BiCdO2Br in Cmcm | DFT-HSE06 | computed bandgap 2.94 eV [expt.: BiCdO2Br (alloy, I4/mmm): band gap = 2.76 eV (nanostructure, diffuse reflectance)]
Si(CN<sub>2</sub>)<sub>2</sub> in P-4 | r²SCAN+rVV10 (remark: without LO-TO splitting) | highest phonon wavenumber at q = 0 (without LO–TO splitting) 2212 cm-1
Sr<sub>2</sub>PbMoO<sub>6</sub> in C2/m | DFT-r2SCAN | computed bandgap 1.37 eV
LaAgNb<sub>4</sub>O<sub>12</sub> in P2 | DFT-r2SCAN | ΔE<sub>f</sub> -2.84 eV per atom
ThBe<sub>2</sub>C<sub>2</sub> in P-3m1 | HSE06+D3 | net spin moment 0.00 Bohr magnetons per atom
CaAgAsO<sub>4</sub> in Cmcm | DD-r²SCANH with spin-orbit coupling | computed bandgap 4.50 eV
RbTlWO4 in C2/m | DFT-r2SCAN | high-frequency dielectric constant 3.15 | lowest optical phonon frequency at Γ 25 cm-1 | maximum zone-center phonon frequency with LO-TO splitting 937 cm-1
MgC2O4 in P21/c | DFT-HSE06 (remark: without LO-TO splitting) | highest phonon wavenumber at q = 0 (without LO–TO splitting) 1705 cm-1